At the rSCAN level, hexagonal NiTe shows a cell volume per atom of 18 A^3/atom. As measured, it has a volume of 18.15 Å³/atom (diffraction).

According to r2SCAN, strontium tin silicide (SrSnSi2) in P4/mmm, No. 123 (at p = 0.5 GPa) (remark: doubtful) has a density of states within about 0.2 eV of the Fermi energy of 0.488 states/eV per atom and a ⟨vF⟩ of 5.813 10⁵ m/s.

At the r2SCAN level, B2 NiAl (under +3% shear between [110] and [001]) shows a density of states within about 0.2 eV of the Fermi energy of 0.398 states/eV per atom, a ⟨vF⟩ of 7.531 10⁵ m/s, an energy relative to the unstrained structure of 4.315 meV atom⁻¹ and a shearing stress of 3.956 GPa.

According to PBEsol, zuktamrurite (FeP2) (remark: doubtful) has an effective mass of electrons of 1.23 m_0.